Calculated properties

Compound; Space group; Case; Theory; Remark; Mean atomic volume [Å3/atom]; observed
Al1 W1; P4/nmm, No. 129; -; r2SCAN+D3(BJ)-ATM; -; 15.2; -
Ag2ZnGeS4; I-42m; -; rev-vdW-DF2; -; 21.9; -
N3 Nb1 Ti1 Zr1; I4mm, No. 107; -; SevenNet-l3i5 (machine-learned potential); -; 11.0; -
C1 La3 Sn1; I4mm, No. 107; -; MACE-MPA-0 (machine-learned potential); doubtful: it relaxed to a cell whose proportions differ from the given one's by over 8%; 28.7; -
Fe1 Pd3; P4/mmm, No. 123; -; GGA-PBEsol; -; 14.0; -
Cd1 Se3 Te1 Zn3; Cm, No. 8; -3% uniaxial strain parallel to [001]; DFT-LDA; -; 24.2; -
C1 Co3 In1; Pm3̄m, No. 221; -; r²SCAN; doubtful: the cells may be in different spin or electronic states, so their differences needn't come from the stated change; 10.9; -
Pt3 Sc2 Ta1; Immm, No. 71; -; GGA-PBEsol; -; 17.9; -
Hf3 O8 Sn1; Immm, No. 71; -; r²SCAN; -; 12.5; -
Ag1 Hg1 Li1 Se3 Si1 Te1; P1, No. 1; -; HISS+SOC; -; 25.9; -
Cs2VI3F; Immm; +2% uniaxial strain along [010]; GGA-PBEsol; -; 35.3; -
Mg2 S3 Se2 Sn3; R3̄m, No. 166; -; SOGGA; -; 22.2; -
rutile SnO2; P42/mnm; +2.4% uniaxial strain along [100]; rigid-ion Morse (force field); -; 12.1; unstrained SnO2 (P42/mnm): volume = 11.92 Å³/atom (diffraction)
Cd1 Cu2 S2 Si1 Te2; C2, No. 5; -2% uniaxial strain parallel to [001]; r²SCAN; -; 23.1; -
Bi2 La3 Sb1; P3̄m1, No. 164; -; HSE03+SOC; -; 35.8; -
Al1 Ga1 Sc1; P6₃/mmc, No. 194; -; GGA-PBEsol; -; 17.6; -
N4 Nb1 Ru2 Ta1; P3m1, No. 156; -; GGA-PBEsol; -; 12.2; -
O6 Sr2 Ti1 Zr1; Pm, No. 6; -; r²SCAN; -; 17.5; -
Sr2Al3; Fdd2; -; r2SCAN+D3(BJ)+SOC; -; 27.4; -
AuBr3; P-1; at 4.5 GPa; PBEsol+D3(BJ); -; 23.6; AuBr3 (P21/c) at ambient pressure: volume = 30.66 Å³/atom (diffraction)
Y2In2Se; R-3m; -; PET-OMat-S (machine-learned potential); -; 26.3; -
tetragonal palladium(II) oxide; P4₂/mmc, No. 131; +2% uniaxial strain parallel to [001]; r²SCAN; -; 12.6; unstrained PdO (P42/mmc): volume = 12.23 Å³/atom (diffraction)
SnGe5C2; R3m; -; r²SCAN; -; 18.7; -
Ag2 Ga1 In1 Te4; I4̄2m, No. 121; -; r²SCAN; -; 32.3; -